| Crystal | Space group | Case | Method | Remark | Result | experimental value |
|---|---|---|---|---|---|---|
| ScAlBN3 | No. 156 | - | DFT-r2SCAN | - | average volume per atom 10 Å^3/atom | - |
| orthorhombic tridymite (silica) | No. 20 | uniaxial strain ∥ [100]: +0.75% | DFT-PBE | - | strain-induced change in total energy 0.045 meV/atom; uniaxial stress σ (positive in tension) 0.404 GPa | - |
| ordered Ga0.5Al0.5N | No. 156 | - | DFT-PBEsol | - | formation enthalpy -1.1 eV atom⁻¹ | - |
| Hf3ZrO8 | P1 | +3% shear strain between [010] and [001] | mBJ | - | computed electronic band gap 5.2 eV | - |
| Mg2Cd2CaZnO6 | No. 8 | - | DFT (LDA) | - | electron effective mass 0.25 m0 | - |
| Rb2Au2I3Cl3 | No. 42 | fixed Cs2Au2I3Cl3 cell | HSE06@PBE | - | computed electronic band gap 1.0 eV | - |
| Ti2Nb2CoRu3 | No. 69 | - | DFT-PBEsol | doubtful | d_max from Nb to its first coordination shell 2.668 Å | - |
| W2S3Te | P-3m1 | P3m1 order with 5% unlike pairs | DFT-r2SCAN | doubtful: it includes the strain energy of another functional's geometry | energy per atom referenced to the P3m1-ordered phase with 20% unlike pairs 3.640 meV/atom | - |
| fct iron platinum | - | 1.5 GPa | DFT (LDA) | - | average volume per atom 13 Å^3/atom | FePt (P4/mmm) at ambient pressure: volume 13.80 Å³/atom (diffraction) |
| W2Mo2Se7Te | No. 6 | -1% (001) biaxial strain | GFN1-xTB (tight binding) | - | strain-induced change in total energy 2.003 meV/atom; mean in-plane normal stress in the tension-positive convention -1.699 GPa | - |
| macedonite (PTO) | - | +1% (001) biaxial strain | DFT-PBE | doubtful: it relaxed to a cell whose proportions differ from the given one's by over 8% | hole eff. mass (directional harmonic avg.) 0.593 m0; strain-induced change in total energy 1.381 meV/atom; mean in-plane normal stress in the tension-positive convention 1.478 GPa | - |
| PtNiSi2 | No. 26 | -1.5% (100) biaxial strain | DFT-PBE | - | computed electronic band gap 0.0 eV | - |
| HfZrSi2Se8 | No. 119 | - | MACE-MPA-0 (machine-learned potential) | - | formation enthalpy -0.7 eV atom⁻¹ | - |
| ordered Hf0.25Ti0.75N | No. 65 | +1.5% [100]/[010] shear strain | DFT-PBE | - | DOS near E_F (about ±0.2 eV) 0.416 states/eV per atom | - |
| LaFeO3 | R-3c | at 12 GPa | WC | - | DOS near E_F (about ±0.2 eV) 0.536 states/eV per atom; degree of spin polarisation around E_F -67.70 %; max. atomic spin moment m_s 2.248 μB | LaFeO3 (Pnma) at ambient pressure: ordered moment 3.77 μB (powder, for Fe, time-of-flight neutron diffraction) |
| Na3As-type lithium phosphide | - | +3% (0001) biaxial strain | DFT-PBEsol | - | average volume per atom 15 Å^3/atom | unstrained Li3P (P63/mmc): volume 14.63 Å³/atom (167 K, diffraction) |
| lutetium fluoride | No. 164 | uniaxial strain ∥ [0001]: -3.6% | DFT-PBE | without LO-TO splitting | highest-frequency Γ mode without LO–TO splitting 538 cm-1 | unstrained LuF3 (Pnma): highest zone-centre phonon 528 cm⁻¹ (295 K, polarized Raman) |
| orthorhombic platinum silicide | - | +1.6% strain along [001], no Poisson relaxation | DFT-PBE | - | DOS near E_F (about ±0.2 eV) 0.243 states/eV per atom; strain-induced change in total energy 3.271 meV/atom; uniaxial stress σ (positive in tension) 4.160 GPa | - |
| NaLaZr2O6 | No. 44 | - | SevenNet-0 (machine-learned potential) | - | energy difference ΔE with respect to the Cm phase -30.17 meV/atom | - |
| Cd3Ga2SnO8 | Cm | - | PBE0@PBE | - | computed direct band gap 2.549 eV | - |
| orthorhombic chromium vanadate | - | - | SCAN | - | electron effective mass 1.10 m0 | - |
| Cd2HgZnSe4 | P3m1 | - | Stillinger-Weber (force field) | - | lowest zone-centre optic mode frequency (negative when imaginary) 39.93 cm-1 | - |
| W2Mo2S7Se | No. 8 | +2.4% (100) biaxial strain, out-of-plane dimension fixed | GFN1-xTB (tight binding) | - | hole eff. mass (directional harmonic avg.) 1.126 m0 | - |
| Fe5Co4Pd | P4/mmm | +1% biaxial strain in the (001) plane | DFT-r2SCAN | - | total magnetic moment per atom 2.3 μ_B/atom | - |
| tin dioxide | No. 154 | - | MACE-MPA-0 (machine-learned potential) | - | average volume per atom 19 Å^3/atom | SnO2 (P42/mnm): volume 11.92 Å³/atom (diffraction) |
| zinc oxide | - | +4.5% [11-20]/[0001] shear strain | DFT (LDA) | - | strain-induced change in total energy 2.704 meV/atom; shear component of the stress tensor 1.697 GPa | - |
| ordered GaSb0.75P0.25 | No. 215 | - | DFT-PBEsol | doubtful | DOS near E_F (about ±0.2 eV) 0.020 states/eV per atom | - |
| Ag2Cu2Al | No. 160 | -1.6% (0001) biaxial strain | DFT-PBEsol | - | lattice constant a 2.735 Å; c lattice constant 32.68 Å; density ρ 8.699 g/cm³; mean distance to the closest neighbouring atom 2.602 Å; d_min(Cu–first shell) 2.509 Å; d_max from Cu to its first coordination shell 2.735 Å | - |
| Hf3ZrCN3 | No. 160 | uniaxial strain ∥ [0001]: -0.5% | DFT-PBE | - | lattice constant a 3.244 Å; c lattice constant 31.59 Å; density ρ 11.78 g/cm³; mean distance to the closest neighbouring atom 2.267 Å; d_min(Zr–first shell) 2.303 Å; d_max from Zr to its first coordination shell 2.353 Å | - |
| HfZr2SiO8 | No. 47 | - | DFT-PBEsol | - | formation enthalpy -3.2 eV atom⁻¹ | - |
| Zr2CN | No. 2 | - | DFT-PBE | - | DOS near E_F (about ±0.4 eV) 0.264 states/eV per atom | - |
| kalsilite (KAlSiO4) | No. 173 | +2% (0001) biaxial strain | PET-OMat-S (machine-learned potential) | - | strain-induced change in total energy 4.299 meV/atom; mean in-plane normal stress in the tension-positive convention 2.224 GPa | - |